DFT results

Measurements on Sr (Fm-3m) find a bulk modulus of 11.6 GPa (300 K).
Q: What does r2SCAN give for body-centered cubic Sr?
A: The bulk modulus B0 is 10 GPa.

Task: estimate the PET-OMat-S (machine-learned potential) result for Li5P3Zr (C2/c).
Answer: bulk modulus B0 47 GPa

Task: estimate the PBE result for Al2AsSb (R3m).
Answer: bulk modulus B0 56 GPa

Task: estimate the PBE result for HfMgO7Si2 (C2).
Answer: bulk modulus B0 141 GPa

Q: What does SevenNet-0 (machine-learned potential) give for Ge4Si3Ta (P-43m)?
A: The bulk modulus B0 is 90 GPa.

Q: What does PBE give for AsGaInSb (P3m1)?
A: The bulk modulus B0 is 45 GPa.

As measured, AlNi (Pm-3m) has a bulk modulus of 166 GPa.
Task: estimate the PBE result for β-AlNi.
Answer: bulk modulus B0 159 GPa

Task: estimate the PET-MAD-S 1.6 (machine-learned potential) result for AgCu3Ti4 (Amm2).
Answer: bulk modulus B0 124 GPa

Measurements on CdS (P63mc) find a bulk modulus of 62 GPa.
Task: estimate the PBE result for greenockite (CdS).
Answer: bulk modulus B0 54 GPa

Experimentally, Ge (phase not stated) has a bulk modulus of 77 GPa (powder, from equation-of-state fit, energy-dispersive X-ray diffraction).
Task: estimate the PBE result for hexagonal-diamond Ge.
Answer: bulk modulus B0 59 GPa

Task: estimate the SevenNet-l3i5+D3(BJ) (machine-learned potential) result for CdHgSeTe (R3m).
Answer: bulk modulus B0 41 GPa

Q: What does PBEsol give for HfTiSe4 (Pc)?
A: The bulk modulus B0 is 64 GPa.

Q: What does PET-OMAD-S (machine-learned potential) give for Mg6S2Se3Te (C2)?
A: The bulk modulus B0 is 46 GPa.

Q: What does PBEsol give for In2SbAs (P-4m2)?
A: The bulk modulus B0 is 47 GPa.

Q: What does GFN1-xTB (tight binding) give for SSeW (P-3m1)?
A: The bulk modulus B0 is 59 GPa.

Task: estimate the PET-OMat-S (machine-learned potential) result for AsILaNa (P4/mmm).
Answer: bulk modulus B0 38 GPa

Q: What does PBE give for BeCd2SeTe2 (P3m1)?
A: The bulk modulus B0 is 43 GPa.

Task: estimate the PET-OMat-S (machine-learned potential) result for YGaN2 (P4/mmm) (on the lattice of YInN2).
Answer: bulk modulus B0 97 GPa

Task: estimate the PBE result for AgSe2Tl (P3m1).
Answer: bulk modulus B0 38 GPa

As measured, unstrained CZr (cubic, Fm-3m) has a bulk modulus of 223 GPa (293 K, polycrystal average from single-crystal data).
Task: estimate the PBE result for CZr (Fm-3m) (lattice parameters set to TaC values) (remark: doubtful).
Answer: bulk modulus B0 396 GPa

Q: What does r2SCAN give for GaAl3O6 (R-3)?
A: The bulk modulus B0 is 206 GPa.

Q: What does PBEsol give for CuAu-ordered GaInP2?
A: The bulk modulus B0 is 75 GPa.

Experimentally, Si (Ia-3) has a bulk modulus of 117 GPa (Si-III (bc8), pressure derivative fixed at 5, compression).
Q: What does PET-OMat-S (machine-learned potential) give for Si (Ia-3)?
A: The bulk modulus B0 is 82 GPa.

Q: What does PET-OMat-S (machine-learned potential) give for Ba2YNbO6 (Fm-3m)?
A: The bulk modulus B0 is 133 GPa.

Measurements on unstrained CsI3Pb (Pnma) find a bulk modulus of 14 GPa (powder, synchrotron XRD in a diamond anvil cell).
Task: estimate the PET-OMAD-S+D3(BJ) (machine-learned potential) result for CsI3Pb (Pm-3m) (lattice parameters set to CsPbBr3 values).
Answer: bulk modulus B0 41 GPa

Task: estimate the SevenNet-0 (machine-learned potential) result for Sb2SiZn (P3m1).
Answer: bulk modulus B0 50 GPa

Q: What does PBE give for K3Sb (P63/mmc)?
A: The bulk modulus B0 is 12 GPa.

Task: estimate the MACE-MPA-0 (machine-learned potential) result for Al2CdO4 (R3m).
Answer: bulk modulus B0 141 GPa

Task: estimate the r2SCAN result for AlCo4LiSe8 (F-43m).
Answer: bulk modulus B0 82 GPa

Q: What does SevenNet-l3i5 (machine-learned potential) give for InS (Fm-3m) (lattice parameters set to InSe values)?
A: The bulk modulus B0 is 26 GPa.

When NiH (Fm-3m) is measured, the bulk modulus is 191 GPa (gamma2, fcc metal lattice with octahedral H (rocksalt), powder, 300 K, x-ray diffraction equation of state).
Task: estimate the PBEsol result for NiH (Fm-3m).
Answer: bulk modulus B0 224 GPa

Task: estimate the PBEsol result for Ba4Se3O (Pm-3m).
Answer: bulk modulus B0 43 GPa